Compound & Symmetry & Case & Method & Result & experiment \\
\hline
SnPtMo2S8 & No. 187 & - & LDA & density of states within about 0.4 eV of the Fermi level 0.324 states/eV per atom & - \\
Au3Cu2 & C2/m & - & OFR2 & density of states within about 0.4 eV of the Fermi level 0.288 states/eV per atom & - \\
Ge2SnTe4 & C2/m & - & MS1 & density of states within about 0.4 eV of the Fermi level 0.389 states/eV per atom & - \\
In5GaN5As & No. 156 & - & r2SCAN & density of states within about 0.4 eV of the Fermi level 0.098 states/eV per atom & - \\
Mo & No. 229 & - & LDA & density of states within about 0.4 eV of the Fermi level 0.670 states/eV per atom; Drude plasma energy (mean over directions) 9.087 eV; resistivity times mean free path, ρλ (mean over directions) 5.639 10⁻¹⁶ Ω m² & plasma energy = 7.2 eV (295 K, Drude fit); Mo (Im-3m): product of resistivity and mean free path = 7.7 10⁻¹⁶ Ω m² (film, 295 K, by Fuchs' model, Fuchs-Sondheimer fit of resistivity against thickness) \\
Hf2Zr8CuAu & No. 139 & - & WC & density of states within about 0.4 eV of the Fermi level 1.154 states/eV per atom & - \\
TaVSn2 & No. 107 & - & r2SCAN+SOC & density of states within about 0.4 eV of the Fermi level 0.725 states/eV per atom & - \\
YTeO & Cmce & - & LDA & density of states within about 0.4 eV of the Fermi level 0.213 states/eV per atom & - \\
NbSi2 & P21/m & - & r2SCAN-L & density of states within about 0.4 eV of the Fermi level 0.390 states/eV per atom & - \\
LaYGaGe & No. 5 & - & r2SCAN+SOC & density of states within about 0.4 eV of the Fermi level 0.665 states/eV per atom & - \\
YGe & No. 11 & - & r2SCAN+SOC & density of states within about 0.4 eV of the Fermi level 0.468 states/eV per atom & - \\
Al6AsPS4 & No. 12 & on the lattice of Sc6AsPS4 & PBEsol & density of states within about 0.4 eV of the Fermi level 0.283 states/eV per atom & - \\